DFT results

At the PET-OMat-S (machine-learned potential) level, AgGeHgNaSSe3 (P1) shows a lowest zone-center optical phonon frequency (negative if imaginary) of 24.03 1/cm. According to HISS+SOC, N3Rb (I4/mcm) (on the lattice of CsN3) has a computed direct band gap of 5.730 eV. At the r²SCAN+D3(BJ) level, HfTi4S4Se6 (P3m1) (-3.6% uniaxial strain along [1-100]) (remark: without LO-TO splitting) shows a maximum zone-center phonon frequency (no LO-TO splitting) of 381 1/cm. According to PET-OMat-S (machine-learned potential), FOY (P2_1/c) has a volume per atom of 14.4 Å³/atom. In experiments on FOY (R-3m), the volume is 13.10 Å³/atom (diffraction). According to DFT (r2SCAN), AlBiO4 (Cmmm) has a computed bandgap energy of 0.35 eV. At the DFT-PBEsol level, Zn3In (I4/mmm) (on the lattice of Pd3In) shows a lowest zone-center optical phonon frequency (negative if imaginary) of 52.79 1/cm. At the r²SCAN+rVV10 level, sudovikovite (PtSe2) shows a DOS within ~0.2 eV of E_F of 0.140 states/eV per atom. At the r²SCAN-L level, Al4NSb3 (I-42m) (+4.5% uniaxial strain along [110]) shows a volume per atom of 23.2 Å³/atom. At the DD-RSH-CAM level, C3Ca3Se (P-6m2) (+2% biaxial strain in the (0001) plane) shows a computed bandgap energy of 2.40 eV. According to DFT-PBEsol, C4Cr4N2NbTa (Imm2) has a bulk modulus K of 346 GPa. According to HSE06+BSE, BaBrClH (Pm) has an E_b (lowest direct exciton) of 0.724 eV and an index of refraction n at a wavelength of 589 nm accounting for electron-hole attraction of 1.942. According to PBEsol+DMFT, CGaNb2 MAX phase (P6_3/mmc) has a highest long-lived on-site d-electron moment in the paramagnetic (PM) phase of 0.067 μB, a max. d-shell μ_inst of 1.695 μB and a quasiparticle mass renormalization of 1.079. At the DFT-PBEsol level, Hf2N4TiZr (P4mm) shows a volume per atom of 11.1 Å³/atom. At the SOGGA level, SSc2Se (R-3m) shows a lowest zone-center optical phonon frequency (negative if imaginary) of 175.0 1/cm. At the BEEF-vdW level, Au2Ni (I4/mmm) shows a formation energy of 0.07 eV atom⁻¹. At the GLLB-SC level, BrCd2Cl3 (Pmm2) shows an electron band mass of 0.40 m₀.